Calculated properties

1. orthorhombic Co3MgO4 (space group Pmm2), pressure: 10 GPa: DFT-PBEsol mean atomic volume 9.8 Å³ per atom
2. cubic Sn2In6IrO8 (space group Fm-3m): SevenNet-0 (machine-learned potential) B_0 96 GPa
3. tetragonal SnTiPb2O6 (space group I4/m), (110) in-plane biaxial strain of +0.5%: SevenNet-0 (machine-learned potential) total energy per atom referenced to zero strain 0.594 meV/atom, mean biaxial stress (tension positive) 1.433 GPa
4. tetragonal ZrHf2Sr3O9 (space group P4/mmm): DFT (r2SCAN) calculated bandgap energy 4.06 eV
5. tetragonal In2Ag2SbF (space group P4mm), pressure: 10 GPa: PET-OMAD-S (machine-learned potential) mean atomic volume 18.6 Å³ per atom
6. K2As2SnS6 (space group P-3), +1.5% uniaxial strain along [11-20]: DFT-PBE mean atomic volume 27.3 Å³ per atom; vs experimental value: unstrained K2As2SnS6 (P-3): volume 25.59 Å³/atom (293 K, diffraction)
7. tetragonal Sn3ZnO4 (space group P4mm), pressure: 3 GPa: DFT-PBE mean atomic volume 16.7 Å³ per atom
8. alpha-lithium aluminum hexahydride: DFT-PBEsol static relative permittivity 9.2
9. B2 ZnEr: PET-OMat-S (machine-learned potential) (remark: not the ground state) Voigt–Reuss–Hill shear modulus 32.77 GPa, E_VRH 83.13 GPa, C11 91.31 GPa, C12 44.05 GPa, C44 40.80 GPa, ν (Hill average) 0.268
10. Pb2Bi2O5 (space group P21/c): WC (remark: doubtful: it includes the strain energy of another functional's geometry) heat of formation -1.08 eV per atom
11. hexagonal NbInC2 (space group P63mc): RPBE heat of formation 0.45 eV per atom
12. trigonal AlInNSb (space group P3m1), sheared by +1.5% between the [11-20] and [1-100] axes: DFT-PBEsol mean nearest-neighbor separation 2.153 Å, min. N–1NN distance 1.863 Å, first-shell N bond distance (max.) 1.863 Å
13. trigonal ordered MoS1.5Se0.5 (space group P3m1), +1.5% [1-100] uniaxial strain: PBE+D3(BJ) lowest zone-center optical phonon frequency (negative if imaginary) 33.33 cm^-1
14. spinel ZnGa2O4 (space group Fd-3m): DFT-PBEsol mass density 6.129 g cm⁻³, mean nearest-neighbor separation 1.980 Å, a-axis lattice constant 8.352 Å, average Zn-site bond length (4 nearest neighbors) 1.973 Å; vs experimental value: density 6.17 g/cm³ (spinel, single crystal), a = 8.34 Å (H1_1 (spinel type), diffraction)
15. trigonal K2TiF6 (potassium hexafluorotitanate) (space group P-3m1), sheared by +4.5% between the [11-20] and [1-100] axes: DFT (r2SCAN) (remark: doubtful) hole effective mass m_h* harmonically averaged over directions 5.487 m_0
16. SrMgF4 (space group Cmc21): PBEsol+D3(BJ) calculated direct band gap 6.542 eV
17. hexagonal ordered FeSn0.5Si0.5 (space group P-6m2), constrained to the Fe2SnGe lattice: DFT-PBE magnetic moment per atom 0.73 μB per atom
18. orthorhombic-I hafnium oxide, +1.6% (001) biaxial strain, out-of-plane dimension fixed: DFT-PBEsol mean nearest-neighbor separation 2.096 Å, min. O–1NN distance 2.053 Å, first-shell O bond distance (max.) 2.222 Å
19. tetragonal Pt3Fe3TaSc (space group P-4m2), +2% (001) biaxial strain, out-of-plane dimension fixed: DFT-PBE mean nearest-neighbor separation 2.719 Å, min. Sc–1NN distance 2.775 Å, first-shell Sc bond distance (max.) 2.901 Å
20. trigonal PbSi3C3Sn (space group P3m1), (0001) in-plane biaxial strain of -0.8%: rev-vdW-DF2 (remark: doubtful: the k-mesh, or the interpolation on it, may be too coarse) density of states within about 0.2 eV of the Fermi energy 0.218 states/eV per atom
21. CaF2-type nickel disilicide: DFT-PBEsol mass density 4.874 g cm⁻³, mean nearest-neighbor separation 2.334 Å, a-axis lattice constant 5.389 Å, average Ni-site bond length (8 nearest neighbors) 2.334 Å; vs experimental value: density 4.86 g/cm³, a = 5.395 Å (fluorite)
22. Cd3HgSe4 (space group P-43m): RPBE+D3 mean atomic volume 29.5 Å³ per atom
23. tetragonal PbHfO3 (lead hafnate) (space group I4/m): r2SCAN+rVV10 calculated direct band gap 2.712 eV; vs experimental value: PbHfO3 (perovskite, Pbam): band gap 3.4 eV (optical measurement)
24. trigonal TiSiC2 (space group P3m1), pressure: 9 GPa: r2SCANh calculated bandgap energy 1.95 eV